DFT results

## zincblende boron nitride, +2.4% uniaxial strain along [110]
DFT-r2SCAN results
static permittivity: 7.1
measured: unstrained BN (F-43m): static permittivity = 7.1 (300 K, infrared reflectivity)

## tin tetrachloride (SnCl4) (P2/c)
HSE06@PBE results
calculated smallest direct gap: 3.607 eV

## Hg2SSe (R-3m)
PET-MAD-S 1.6 (machine-learned potential) results
shear modulus (Hill average): 15.25 GPa
Young's modulus (Hill average): 42.45 GPa
elastic constant C11: 89.28 GPa
elastic constant C12: 55.40 GPa
elastic constant C13: 50.30 GPa
elastic constant C33: 96.38 GPa

## NbCo (Pm-3m)
SCAN results
calculated band gap: 0.00 eV

## alpha-Si3N4 (P31c), -0.5% biaxial strain in the (0001) plane
GFN1-xTB (tight binding) results
energy relative to the unstrained cell: 0.635 meV/atom
mean in-plane stress, positive in tension: -1.741 GPa

## Au (I4/mmm)
SevenNet-l3i5 (machine-learned potential) results
volume: 18.5 Å³/atom
measured: Au (Fm-3m): volume = 16.96 Å³/atom (diffraction)

## Sn2ZrTiO6 (P4mm)
DFT-HSE06 results
calculated band gap: 1.99 eV

## TaGe (I-4m2)
SevenNet-0 (machine-learned potential) results
volume: 18.0 Å³/atom